Calculated properties

According to evGW@r2SCAN, Ge<sub>4</sub>Se<sub>3</sub>Te in #6 (uniaxial [010] strain of -1.6%) has a calculated E<sub>g</sub> (direct) of 1.224 eV.

According to r2SCAN+D3(BJ)-ATM, COS in #160 (6 GPa) has a mean atomic volume of 15.3 Å³/atom.

According to DFT-r2SCAN, PtCo<sub>2</sub> in #164 (biaxially strained by +2% in the (0001) plane, cell otherwise fixed) has a net magnetization of 1.39 μB/atom.

According to MS-PBEl, Pd<sub>2</sub>TiZr in #123 has a density of states within about 0.2 eV of the Fermi energy of 0.818 states/eV per atom and a ⟨v<sub>F</sub>⟩ of 4.090 10⁵ m/s.

According to DFT-PBEsol, Au<sub>3</sub>PdNaC<sub>6</sub>N<sub>6</sub> in #149 has a mean atomic volume of 16.2 Å³/atom.

According to DFT-PBEsol, Cu<sub>2</sub>MgGeTe<sub>4</sub> in #38 has a density of states within about 0.4 eV of the Fermi energy of 0.397 states/eV per atom and a total energy with respect to the I-42m-ordered phase of 48.87 meV atom⁻¹.

At the DFT-HSE06 level, Sn<sub>3</sub>Au<sub>2</sub>Ni<sub>2</sub> in #38 shows a density of states within about 0.2 eV of the Fermi energy of 0.421 states/eV per atom.

At the SOGGA11 level, CoTa<sub>4</sub>W<sub>5</sub> in #123 shows a net magnetization of 0.13 μB/atom.

According to DFT-PBEsol, Zn<sub>2</sub>Cd<sub>4</sub>S<sub>3</sub>Te<sub>3</sub> in #8 ((001) biaxial strain, ε = -0.5%) has a mean atomic volume of 26.7 Å³/atom.

At the PET-MAD-S 1.6 (machine-learned potential) level, TaV2C2 in R-3m (remark: without LO-TO splitting) shows a highest phonon wavenumber at q = 0 (without LO–TO splitting) of 665 cm⁻¹.

According to rVV10, C<sub>5</sub>H<sub>7</sub>Br<sub>2</sub>N<sub>5</sub> in #62 (remark: doubtful) has a directionally averaged hole effective mass (harmonic mean) of 2.270 m₀.

According to DFT-PBEsol, CoIn6 in P4/mmm (-2% uniaxial strain along [100]) has a mean atomic volume of 22.5 Å³/atom.

At the DFT-PBEsol level, KMgBiCl6 in P312 (at 3 GPa) shows an onset energy of strong light absorption (abs. coeff. 10/μm) of 4.003 eV, a reflectance R at λ = 589 nm of 12.84 %, a n(589 nm) of 2.117, an extinction coefficient at 589 nm of 0.000, a n(193 nm) of 1.415 and an extinction coefficient at 193 nm of 0.728.

According to DFT-PBEsol, RuAgNaCl<sub>6</sub> in #149 has a calculated bandgap of 0.00 eV.

At the DFT-HSE06 level, LiS8 in Cm (remark: doubtful: the average over energy may be far from the value at the Fermi level itself, and can even change the other way) shows a density of states within about 0.2 eV of the Fermi energy of 0.131 states/eV per atom.

According to PBEsol+U+SOC, DyCsSe2 in R-3m has a net magnetization of 1.22 μB/atom.

At the rev-vdW-DF2 level, MoNb<sub>2</sub>Se<sub>4</sub>Te<sub>2</sub> in #156 shows a calculated bandgap of 0.00 eV.

At the DFT-r2SCAN level, NiCo<sub>2</sub>Ti in #119 (remark: doubtful) shows a mean atomic volume of 11.7 Å³/atom.

According to DFT-HSE06, Ga<sub>4</sub>CaO<sub>7</sub> in #15 has a calculated E<sub>g</sub> (direct) of 4.438 eV.

According to DFT-r2SCAN, Bi<sub>4</sub>IrCo<sub>3</sub>Ti<sub>4</sub> in #215 has a directionally averaged hole effective mass (harmonic mean) of 0.568 m₀ and a median optical transition energy E<sub>med</sub> of 2.731 eV.

At the r2SCAN+rVV10 level, Bi3PTe6 in R3m shows a mean atomic volume of 32.5 Å³/atom.

At the rev-vdW-DF2 level, H3CdSCl3 in Pm shows an E<sub>form</sub> of -0.65 eV atom⁻¹.

According to DFT (LDA), Co<sub>3</sub>Ge<sub>2</sub>Se<sub>2</sub> in #166 has a density of states within about 0.2 eV of the Fermi energy of 0.670 states/eV per atom.

According to DFT-PBEsol, FeIr<sub>2</sub>Nb in #63 has a net magnetization of 0.17 μB/atom.

At the DFT-PBEsol level, RuPbO<sub>3</sub> in #194 shows a mean atomic volume of 12.4 Å³/atom.

At the r2SCAN+D3(BJ) level, C<sub>20</sub>H<sub>12</sub>N<sub>4</sub>S<sub>4</sub> in #15 (3 GPa) shows a mean atomic volume of 9.4 Å³/atom. In the lab, C20H12N4S4 (C2/c) at ambient pressure shows a volume of 11.37 Å³/atom (293 K, diffraction).

According to DFT-PBEsol, Cd<sub>3</sub>Mg<sub>3</sub>S<sub>4</sub>Se<sub>2</sub> in #156 has a calculated density of 3.883 g cm⁻³, an avg. NN distance r<sub>NN</sub> of 2.510 Å, a cell length a of 4.136 Å, a unit-cell edge length c of 20.09 Å and a mean distance between the cadmium site and the 4 closest atoms of 2.546 Å.

According to HLE16, ZnAuAgSiS<sub>4</sub> in #82 has an average electronic part of the relative permittivity of 5.092 and a zero-frequency electronic refractive index (directional average) of 2.257.

According to DFT-r2SCAN, VNi<sub>2</sub>AgS<sub>4</sub> in #111 has an E<sub>form</sub> of -0.65 eV atom⁻¹.

At the HSE06+BSE level, ScCaRaPO<sub>6</sub> in #216 (using the RaCaScSbO<sub>6</sub> cell parameters) shows a binding energy E<sub>bind</sub> of the lowest momentum-direct exciton of 0.788 eV and a real part of the complex refractive index at 589 nm with excitonic effects of 2.136.

At the PBEsol+DMFT level, GaCo<sub>2</sub>V in #123 (P4/mmm-type order, 67% pairs of dissimilar atoms) shows a largest local d moment surviving at long times in the paramagnet of 0.526 μ_B, a largest instantaneous d-shell magnetic moment of 1.896 μ_B and a quasiparticle mass enhancement of 1.742.

According to rev-vdW-DF2, NbP6O12 in R-3 (+1.2% biaxial strain in the (0001) plane) has a density of states within about 0.4 eV of the Fermi energy of 0.279 states/eV per atom, an energy difference ΔE with respect to the unstrained lattice of 0.125 meV atom⁻¹ and an average of the two in-plane principal stresses (tension taken as positive) of 0.427 GPa.